Computed values

compound & symmetry & system & theory & remark & result & measured \\
\hline
rock-salt AgI & - & - & WC & - & directionally averaged hole effective mass (harmonic mean) 0.418 m_0 & - \\
rhombohedral B2AsSb & No. 160 & -2% [0001] uniaxial strain & DFT (PBEsol) & - & lattice parameter a 3.547 Å; c-axis length 17.01 Å; D_calc 5.868 g/cm3; avg. NN distance rNN 2.099 Å; shortest Sb–neighbor distance in the first coordination shell 2.190 Å; first-shell Sb bond distance (max.) 2.232 Å & - \\
Sn & P4/nmm & - & DFT (PBEsol) & - & DOS within ~0.4 eV of EF 0.555 states/eV per atom; highest Γ-point phonon frequency of the simulation cell 120.9 cm-1 & - \\
tetragonal Ga4SbAs2P & No. 111 & - & GFN1-xTB (tight binding) & - & elastic tensor component C44 36.32 GPa; Poisson's ratio (Hill) 0.294; empirical Vickers hardness estimate 4.299 GPa; polycrystalline P-wave velocity 4.476 km/s; aggregate shear-wave velocity VS 2.419 km/s; ΘD (elastic) 275.6 K & - \\
orthorhombic W5Mo2 & No. 69 & - & EAM (force field) & - & bulk modulus K 298 GPa & - \\
tetragonal K2TaNbO6 & No. 123 & -0.5% isotropic strain within the (110) plane & DFT (PBEsol) & without LO-TO splitting & top zone-centre optical mode 840 cm-1 & - \\
orthorhombic MnCoPd3Pt3 & No. 25 & +2.25% [010]/[100] shear strain & DFT (PBE) & - & avg. NN distance rNN 2.723 Å; shortest Pd–neighbor distance in the first coordination shell 2.723 Å; first-shell Pd bond distance (max.) 2.787 Å & - \\
hexagonal PbZnSe2 & No. 186 & - & PET-MAD-S 1.6 (machine-learned potential) & - & enthalpy of formation -0.61 eV per atom & - \\
orthorhombic CoFe2Ni & No. 65 & - & DFT (PBE) & - & net magnetization 1.84 Bohr magnetons per atom & - \\
tetragonal Pb2ZnS2Te & No. 107 & at 6 gigapascals & DFT (PBE) & - & DOS within ~0.2 eV of EF 0.218 states/eV per atom & - \\
perovskite KNiF3 & - & - & DFT (PBE) & not the ground state & net magnetization 0.40 Bohr magnetons per atom & - \\
orthorhombic TiNbC2 & No. 74 & - & MS2 & - & DOS within ~0.4 eV of EF 0.310 states/eV per atom & - \\
MgPb & P4/mmm & +3.6% biaxial strain in the (001) plane, other dimensions held & PBE+D3(BJ) & - & DOS within ~0.2 eV of EF 0.460 states/eV per atom; Fermi velocity averaged over the Fermi surface 12.08 10⁵ m/s; mean biaxial stress (tension positive) 2.765 GPa & - \\
Na2CoS2O6 & C2/m & - & r2SCAN meta-GGA & - & highest spin magnetic moment among all atomic sites 2.710 Bohr magnetons & - \\
Sr2ZrSnO6 & I4/m & - & PBEsol0 & - & computed bandgap energy 6.24 eV & - \\
B1 NaI & - & - & DFT-LDA & - & computed direct band gap 3.612 eV & band gap = 5.9 eV (at an uncertain temperature) \\
cubic Fe2HfO4 & No. 227 & - & DFT (PBEsol) & - & DOS within ~0.4 eV of EF 0.567 states/eV per atom; spin polarization near EF -99.89 %; highest spin magnetic moment among all atomic sites 3.583 Bohr magnetons & - \\
orthorhombic TiVSi4 & No. 22 & under biaxial strain of -3.6% in the (100) plane, other dimensions fixed & DFT (PBE) & - & avg. NN distance rNN 2.435 Å; shortest Ti–neighbor distance in the first coordination shell 2.445 Å; first-shell Ti bond distance (max.) 2.669 Å & - \\
ScGa3Al2N6 & Cm & - & DFT (PBE) & doubtful & directionally averaged hole effective mass (harmonic mean) 0.684 m_0 & - \\
Sn3N4 & I-43d & - & r2SCAN meta-GGA & - & D_calc 6.559 g/cm3; avg. NN distance rNN 2.054 Å; lattice parameter a 7.473 Å; shortest interatomic distance involving Sn 2.054 Å & Sn3N4 (γ, spinel, Fd-3m): density = 7.42 g/cm³ \\
trigonal In3P2As & No. 156 & -0.75% isotropic strain within the (0001) plane & PET-OMat-S+D3(BJ) (machine-learned potential) & - & average volume per atom 26.3 A^3/atom & - \\
orthorhombic ordered Ta0.4Nb0.6P & No. 38 & - & WC & - & DOS within ~0.2 eV of EF 0.199 states/eV per atom & - \\
rhombohedral ordered AlTe0.5Se0.5 & No. 160 & same cell size and shape as Ga2TeSe & PBE+D3(BJ) & without LO-TO splitting & top zone-centre optical mode 447 cm-1 & - \\
tetragonal NbMoC & No. 129 & - & r2SCAN meta-GGA & - & D_calc 8.538 g/cm3; avg. NN distance rNN 2.112 Å; lattice parameter a 3.194 Å; c-axis length 7.657 Å; d_avg (Mo site to first-shell neighbours) 2.092 Å & - \\
wurtzite GaBi & - & at 2 gigapascals & WC & - & average volume per atom 30.3 A^3/atom & - \\
tetragonal Ba2SrTi3O9 & No. 99 & -0.8% isotropic strain within the (001) plane & revPBE & - & computed bandgap energy 1.78 eV & - \\
tetragonal YCoGa5 & No. 123 & at 6 gigapascals & r2SCAN meta-GGA & - & average volume per atom 16.0 A^3/atom & - \\
trigonal ordered W0.5Mo0.5N & No. 156 & +1.8% [11-20]/[1-100] shear strain & DFT (PBE) & - & avg. NN distance rNN 2.157 Å; shortest W–neighbor distance in the first coordination shell 2.130 Å; first-shell W bond distance (max.) 2.260 Å & - \\
trigonal ordered Sn0.25Si0.75O2 & No. 156 & - & DFT-LDA & - & D_calc 2.381 g/cm3; avg. NN distance rNN 1.626 Å; lattice parameter a 5.411 Å; c-axis length 9.104 Å; avg. NN distance at the Sn site (4 neighbors) 1.871 Å & - \\
tetragonal TaGe2 & No. 139 & - & LDA (VWN) & - & DOS within ~0.2 eV of EF 0.276 states/eV per atom; Fermi velocity averaged over the Fermi surface 7.801 10⁵ m/s & - \\
SnGeBi4Te8 & - & sheet & DFT-LDA & - & ionisation energy 5.08 eV & - \\
trigonal Zr4Mo2ON & No. 164 & - & DFT (PBEsol) & - & DOS within ~0.2 eV of EF 0.874 states/eV per atom & - \\